| formula | space group | case | functional | remark | calculated smallest direct gap [eV] | measured |
|---|---|---|---|---|---|---|
| Ca4PCl5 | C2/m | - | DFT-HSE06 | - | 2.867 | - |
| MgPb3Se3Te | R3m | - | DFT-HSE06 | - | 2.129 | - |
| AgCuHgGeS4 | I-4 | - | DFT-HSE06 | - | 1.119 | - |
| CsCl-type CsBr | Pm-3m | - | DD-r2SCANH | - | 7.198 | band gap 7.3 eV |
| zincblende beryllium monoxide | - | -3% biaxial strain parallel to (001) | DFT-HSE06 | - | 9.789 | unstrained BeO (wurtzite, P63mc): band gap 10.6 eV |
| BaSrBiVO6 | R3 | - | DFT-HSE06 | - | 3.184 | - |
| GaAlAsSb | P3m1 | - | r2SCAN+D4 | doubtful: the gap is so narrow that the bands may be crossed or inverted | 0.118 | - |
| VOCl2Br | C2/m | - | rVV10 | - | 1.023 | - |
| Cu2HgO4 | I41/amd | same cell size and shape as Cu2ZnO4 | DFT-HSE06 | - | 2.223 | - |
| Cs2AuAs | Cmcm | external pressure of 4 GPa | DFT-HSE06 | - | 1.373 | - |
| Mg3ZnSe4 | R-3m | - | HSEsol | - | 2.139 | - |
| Sr4Sn2TeSe5 | C2/m | same cell size and shape as Ca4Sn2TeSe5 | DFT-HSE06 | - | 1.728 | - |
| Al2B6N5P3 | P3m1 | - | DFT-PBEsol | doubtful: the gap is so narrow that the bands may be crossed or inverted | 0.861 | - |
| Cu6SnWSe4S4 | Imm2 | +2.4% biaxial strain parallel to (010) | DD-RSH-CAM | - | 1.760 | - |
| Ba3Sc2Cu2O5S2 | I4/mmm | uniaxially strained by -2.25% along [001], zero transverse strain | DFT-HSE06 | - | 2.964 | unstrained Ba3Sc2Cu2O5S2 (I4/mmm): band gap 3.27 eV (powder, diffuse reflectance) |
| KCdGaTe3 | P1 | - | DFT-PBEsol | - | 0.390 | - |
| H5NBr2 | Imm2 | external pressure of 6 GPa | DD-r2SCANH | - | 7.689 | - |
| ZnZrPbO5 | P-1 | - | DFT-r2SCAN | - | 1.679 | - |
| InAlN2 | R-3m | +3.6% biaxial strain in the (0001) plane | vdW-DF-cx | - | 1.647 | Al0.5In0.5N (alloy, wurtzite, P63mc): optical gap 2.56 eV (film, sputtered on sapphire, degenerate n-type 10^20-10^21 cm-3, Burstein-Moss shifted) |
| Ba2AuN | R-3m | - | CAM-B3LYP | - | 3.915 | - |
| K2PdH6 | Fm-3m | - | sX-LDA | - | 3.773 | - |
| GaBAs2 | P3m1 | +2.4% biaxial strain parallel to (0001) | HSE03 | - | 0.475 | - |
| Ba6HfO8 | Fm-3m | external pressure of 1 GPa | HSEsol | - | 3.786 | - |
| GaGeP | P3m1 | shear strain of +1.5% between the [0001] and [11-20] directions | Hartree-Fock+SOC | - | 6.919 | - |